Computed values

rSCAN gives Nb4AlGeC2 (P-6m2) an average DOS within approximately ±0.2 eV of the Fermi level of 0.351 states/eV per atom.

PBEsol predicts that FeCo2In4 (I4/mmm) (remark: doubtful) has a magnetization M of 0.02 μ_B/atom.

PET-OMAD-S (machine-learned potential) gives Pt5AuIn2 (I4/mmm) a bulk modulus B of 197 GPa.

r2SCAN gives Sc3FeRh2 (P4/mmm) (remark: doubtful) a ΔHf of -0.70 eV per atom.

HSE06 predicts that B3PAsSb (Imm2) has a calculated E_gap of 1.22 eV.

SOGGA predicts that hexagonal ZnTe (P63mc) has an E − EZB of 5.51 meV per atom.

r2SCAN+D3(BJ) predicts that Cs2BaCaZnSe4 (Cm) has an average electron effective mass of 0.32 mₑ.

PBEsol gives ScCo3B2 (P6/mmm) (+1% uniaxial strain along [11-20]) (remark: without LO-TO splitting) a highest Γ-point phonon frequency of 686 1/cm.

DD-RSH-CAM predicts that In3AlP4 (I-42m) (lattice fixed to that of In3AlAs4) has a calculated lowest direct band-gap energy E_dir of 1.218 eV. Measurements on In3AlP4 (alloy, P63mc) find a band gap of 2.05 eV (nanostructure, 300 K, cathodoluminescence).

r2SCAN+D3(BJ) gives FeTaSe3 (P21/m) (remark: not the ground state) a ΔHf of -0.68 eV per atom.

rVV10 gives Sb4Se4I3Cl (Cm) an orientationally averaged effective hole mass (harmonic average) of 0.389 mₑ, a G_VRH of 11.28 GPa, a Young's modulus E in the Hill approximation of 29.37 GPa, a max. Γ phonon freq. (computed cell) of 197.7 1/cm, an enthalpy of mixing ΔH_mix from the R-3m end members SbSeCl and SbSeI of 4.549 meV per atom and a ν_VRH of 0.302.

r2SCAN+D3(BJ) predicts that TiPt2S2Se4 (C2/m) has a volume of 21.0 Å3/atom.

HSE06+D3(BJ) gives In4SeS5 (Cm) a volume of 22.3 Å3/atom.

HSE06 predicts that SrGaTaS5 (C2/c) has a calculated lowest direct band-gap energy E_dir of 0.860 eV and an orientationally averaged effective hole mass (harmonic average) of 0.316 mₑ.

AM05 gives tetragonal BaO2 (I4/mmm) ((110) in-plane biaxial strain of -4.5%) a calculated E_gap of 1.98 eV.

HSE06 gives MgCdS2 (P3m1) a calculated lowest direct band-gap energy E_dir of 2.866 eV.